Computed values

compound; space group; system; expt.; theory; remark; result
trigonal AlGaInAs3; P3m1; -; -; PBEsol; -; "Hill shear modulus 35.08 GPa; E_Hill 89.12 GPa; C11 116.3 GPa; C12 40.22 GPa; C13 34.74 GPa"
bcc Sb; -; -; -; TPSS; -; "DOS within ~0.4 eV of EF 0.619 states/eV per atom; ΔE relative to I41/amd 52.59 meV atom⁻¹"
tetragonal Bi2MnCa; P4/nmm; sheared by +3% between the [110] and [001] axes; -; PBE; not the ground state; total magnetic moment per atom 0.93 μB/atom
PtPdSe2S2; P21/c; +0.8% biaxial strain in the (001) plane; -; PET-MAD-S 1.6 (machine-learned potential); -; cell volume per atom 22.8 A^3/atom
Ba2PSbS6; Fm-3m; -; -; PET-OMAD-S (machine-learned potential); -; bulk modulus B0 67 GPa
hexagonal AlN; P-6m2; relaxed from P-6m2; AlN (P63mc): formation enthalpy = -318 kJ/mol (298.15 K); rVV10; -; E_f -1.10 eV atom⁻¹
rhombohedral SnCd5; R32; +1% (0001) biaxial strain; -; PBE; doubtful; strain energy per atom 1.432 meV atom⁻¹
orthorhombic ordered FeS0.25Te0.75; Amm2; -; -; r2SCAN; doubtful: it includes the strain energy of another functional's geometry; ΔE relative to Pmm2 -4.07 meV atom⁻¹
monoclinic ordered ZnGe0.5Si0.5N2; P2_1; +0.5% (001) biaxial strain; -; LDA; -; "longest N bond length in the first coordination shell 2.029 Å; strain along the (001) plane normal -0.353 %"
orthorhombic ordered Y2Hf0.5Zr0.5O5; Amm2; +0.75% (100) biaxial strain; -; SevenNet-0 (machine-learned potential); -; cell volume per atom 16.1 A^3/atom
InAlPAs; R3m; +2% biaxial strain in the (0001) plane; -; PBEsol; -; "lattice parameter a 4.156 Å; lattice parameter c 19.87 Å; density 4.151 g/cm^3; mean nearest-neighbor separation 2.484 Å; min. In–1NN distance 2.556 Å; longest In bond length in the first coordination shell 2.590 Å"
monoclinic W3Ge2Si4; Cm; +2.25% (001) biaxial strain; -; r2SCAN; -; "DOS within ~0.2 eV of EF 0.130 states/eV per atom; strain energy per atom 21.07 meV atom⁻¹; avg. in-plane stress (+ = tension) 10.39 GPa"
SiC; P-6m2; +1.2% biaxial strain in the (0001) plane; unstrained SiC (R3m): volume = 10.36 Å³/atom (diffraction); r²SCAN+rVV10; -; cell volume per atom 14.3 A^3/atom
rock-salt ZnS; -; -; -; r2SCAN; -; ΔE relative to P63mc 312.8 meV atom⁻¹
tetragonal ordered Cd0.5Zn0.5Te; P-4m2; uniaxial strain ∥ [100]: -1.5%; -; PBEsol; -; lowest optical-branch frequency at the BZ center (negative for an imaginary mode) 40.49 cm-1
Td-WTe2; -; uniaxial strain ∥ [010]: -1%; -; PBE+D3(BJ); -; "longest W bond length in the first coordination shell 2.822 Å; mean ε_trans 0.354 %"
rhombohedral W2CSi; R-3m; 4.5 GPa; -; PBEsol; -; calculated band-gap energy 0.00 eV
Ir2NiCuAl4; Cmmm; +1.2% uniaxial strain along [010]; -; PBE; -; cell volume per atom 13.3 A^3/atom
W3MoTe8; P-6m2; -2.4% uniaxial strain along [11-20]; -; rev-vdW-DF2; doubtful; effective mass of electrons 0.45 m_e
rhombohedral ordered Zn0.5Cd0.5Ga0.5In1.5O4; R3m; -; -; r2SCAN; doubtful; harmonic average of the effective mass of holes over crystal directions 1.599 m_e
TaHfC2; P-3m1; -; Ta0.5Hf0.5C (alloy, rock salt, Fm-3m): density = 13.6 g/cm³ (X-ray diffraction); PBE; -; "density 12.70 g/cm^3; mean nearest-neighbor separation 2.306 Å; lattice parameter a 3.205 Å; lattice parameter c 5.635 Å; average nearest-neighbor distance at the 6-coordinate Hf site 2.366 Å"
orthorhombic Na5LiS6; Amm2; -; -; PET-MAD-S 1.6 (machine-learned potential); -; E_f -1.03 eV atom⁻¹
tetragonal ordered Nb0.5Ta0.5C; P4/mmm; -; -; PBE; -; cell volume per atom 11.2 A^3/atom
rhombohedral CuCNTe; R3m; -; -; PBEsol; without LO-TO splitting; highest optical phonon frequency at Γ 2168 cm-1
tetragonal TiGeO4; P-42_1m; at the lattice parameters of SnGeO4; -; PBE; -; calculated minimum vertical band gap 1.324 eV
tetragonal V2Se5; I4/mmm; 6 GPa; -; PBEsol; -; DOS within ~0.2 eV of EF 0.728 states/eV per atom
hexagonal NbHfB4; P6/mmm; -; -; PET-OMAD-S (machine-learned potential); -; E_f -0.93 eV atom⁻¹
TiTaWSi6; P2; -1.5% uniaxial strain along [001]; -; SCAN; -; calculated band-gap energy 0.00 eV
orthorhombic Cd2PbSeTe2; Imm2; 2 GPa; -; PBEsol; -; cell volume per atom 34.1 A^3/atom
B2 CoFe; Pm-3m; -1% biaxial strain in the (001) plane; unstrained CoFe (Pm-3m): saturation moment per atom = 2.5 μB (0 K); PBE; -; total magnetic moment per atom 2.22 μB/atom
orthorhombic NbHfGe4; F222; +3% (001) biaxial strain; -; PBE+rVV10L; -; calculated band-gap energy 0.00 eV
rhombohedral Fe2ScY4Mg; R-3m; -; -; MS2; -; total magnetic moment per atom 0.45 μB/atom